Computed values

AlZn2SrGe [No. 42]
functional: HSEsol
mean atomic volume: 20.0 A^3/atom

Zn4SSe2Te [Pmm2]
functional: PBEsol
remark: doubtful
average high-frequency dielectric constant: 7.631
lattice thermal conductivity at 300 K, averaged over x, y and z: 11.12 W/m·K
mean κ_lat of the monoisotopic crystal at T = 300 K: 11.52 W/m·K
mean long-wavelength refractive index: 2.762

VTe2 [No. 164], +3.6% shear strain between [1-100] and [0001]
functional: LDA
remark: without LO-TO splitting
highest phonon wavenumber at q = 0 (without LO–TO splitting): 292 cm^-1

TiSi2-type TiGe2, -2% biaxial strain in the (100) plane
functional: LDA
remark: without LO-TO splitting
highest phonon wavenumber at q = 0 (without LO–TO splitting): 352 cm^-1

AlFrTe2 [No. 194]
functional: PBEsol
remark: doubtful
total (electronic + ionic) dielectric constant: 15.7

CuPtMo2 [No. 25]
functional: LAK
remark: doubtful: it includes the strain energy of another functional's geometry
formation enthalpy: -0.05 eV atom⁻¹

Al2BP3 [No. 156], +3% uniaxial strain along [0001], other dimensions held
functional: PBEsol
energy relative to the unstrained structure: 10.95 meV atom⁻¹
uniaxial stress (tension positive): 6.652 GPa

α-Ga4GeO8 [No. 12]
functional: r²SCAN
lattice parameter a: 12.22 Å
unit cell dimension b: 3.003 Å
c lattice constant: 9.400 Å
ρ: 5.645 g/cc
mean nearest-neighbor separation: 1.850 Å
β angle of the conventional unit cell: 125.1 °
measured: a = 12.169, b = 3.005, c = 9.414 Å (diffraction, on the paper's own axes)

ZnPt3Ca2 [No. 166]
functional: r²SCAN
density of states within about 0.4 eV of the Fermi energy: 0.348 states/eV per atom

HfCu [P4/nmm]
functional: PBEsol
Debye temperature from elastic constants: 293.4 K

LuLiOS [No. 129]
functional: r²SCAN+rVV10
mean atomic volume: 14.9 A^3/atom

CoPdAg2In [P3m1]
functional: WC
net magnetization: 0.39 μB per atom

Cs2SeCl4Br2 [No. 139], +3% biaxial strain in the (001) plane
functional: r²SCAN
total (electronic + ionic) dielectric constant: 7.3

YAgOSe [R-3m]
functional: LDA
hole eff. mass (directional harmonic avg.): 0.946 m_0

RuLa2Se [No. 123]
functional: PBEsol
calculated Eg: 0.00 eV

ScCu4Cd [F-43m], +1.2% biaxial strain in the (110) plane
functional: PBEsol
mean atomic volume: 14.2 A^3/atom